Calculated properties

hybrid DFT (HSE06) gives Ga2Cr2YC (P4/mmm, #123) a cell volume per atom of 15.1 Å³/atom.

PET-OMAD-S (machine-learned potential) gives SnGeSi6 (Pmm2, #25) (3 GPa) a cell volume per atom of 21.1 Å³/atom.

DFT (r2SCAN) gives Cd2CaC3N6 (C2/m, #12) a cell volume per atom of 13.7 Å³/atom.

PET-OMat-S (machine-learned potential) predicts that cubic aluminium nitride (F-43m, #216) (-3% (001) biaxial strain) has a cell volume per atom of 10.3 Å³/atom. Experiment gives unstrained AlN (P63mc) a volume of 10.43 Å³/atom (diffraction).

DFT (PBEsol) gives In4N3As (P3m1) a cell volume per atom of 18.1 Å³/atom.

DFT (LDA) predicts that PdAuO2 (R-3m) has a cell volume per atom of 13.7 Å³/atom.

DFT (r2SCAN) gives YRh2Sn (I4/mmm) a cell volume per atom of 18.0 Å³/atom.

r²SCAN+rVV10 predicts that GaCu2Ti (P4/mmm, #123) has a cell volume per atom of 13.5 Å³/atom.

DFT (PBEsol) predicts that K2FrF3 (P-3m1, #164) (under uniaxial strain of +2.4% in the [0001] direction) has a cell volume per atom of 21.9 Å³/atom.

DFT (r2SCAN) predicts that magnesium metavanadate (C2/m, #12) (-1.6% (010) biaxial strain) has a cell volume per atom of 12.7 Å³/atom. As measured, unstrained MgV2O6 (C2/m) has a volume of 11.28 Å³/atom (diffraction).

DFT (PBEsol) predicts that Nb2Ti6CN (Fm-3m, #225) has a cell volume per atom of 14.4 Å³/atom.

DFT (r2SCAN) predicts that PbInNb (Cmcm, #63) has a cell volume per atom of 22.1 Å³/atom.

PET-MAD-S 1.6 (machine-learned potential) predicts that AlGa2B3N2As4 (Cm, #8) has a cell volume per atom of 14.5 Å³/atom.

hybrid DFT (HSE06) predicts that GaPtCa2O6 (R-3, #148) has a cell volume per atom of 11.2 Å³/atom.

DFT (PBEsol) gives Zn2KBO3Cl2 (R32, #155) (+1.5% (0001) biaxial strain) a cell volume per atom of 20.7 Å³/atom.

DFT (r2SCAN) predicts that Cu3Pt (Cmmm, #65) has a cell volume per atom of 12.6 Å³/atom.

DFT (LDA) gives YCuOSe (P4/nmm) a cell volume per atom of 15.3 Å³/atom.

PET-OMat-S (machine-learned potential) gives CdZn4S4Se (Imm2) a cell volume per atom of 22.0 Å³/atom.

DFT (PBEsol) predicts that Hg3Mg2S4Te (R3m, #160) has a cell volume per atom of 26.2 Å³/atom.

DFT (r2SCAN) predicts that LaZr3 (Pmm2) has a cell volume per atom of 26.1 Å³/atom.

DFT (PBEsol) gives Sr3CaGa2 (P4/mmm) a cell volume per atom of 33.7 Å³/atom.

DFT (PBEsol) gives MgMoIr2 (P4/mmm) a cell volume per atom of 14.8 Å³/atom.

vdW-DF3-opt2 gives KAs4O6Br (P6/mmm, #191) a cell volume per atom of 18.1 Å³/atom. Experimentally, KAs4O6Br (P6/mmm) has a volume of 17.86 Å³/atom (diffraction).

GFN1-xTB (tight binding) gives Ga4In3P4As3 (R3m, #160) a cell volume per atom of 24.3 Å³/atom.

SevenNet-l3i5 (machine-learned potential) gives Al4RuTi (Cmmm, #65) a cell volume per atom of 18.4 Å³/atom.

PET-OMat-S (machine-learned potential) gives Ru3Nb2Ti (P4/mmm, #123) a cell volume per atom of 15.6 Å³/atom.

LAK gives Li2CsCl3 (P-4m2, #115) a cell volume per atom of 25.0 Å³/atom.

DFT (r2SCAN) gives Ag3TeF (R3, #146) a cell volume per atom of 21.5 Å³/atom.

DFT (r2SCAN) predicts that AlTaY (P4/nmm, #129) has a cell volume per atom of 22.6 Å³/atom.

DFT (r2SCAN) gives IrKS2 (P-3m1, #164) a cell volume per atom of 20.3 Å³/atom.

DFT (r2SCAN) gives Ti2NbN3 (Immm) a cell volume per atom of 9.9 Å³/atom.

hybrid DFT (HSE06) predicts that Rh9VTi2 (P-3m1, #164) has a cell volume per atom of 13.6 Å³/atom.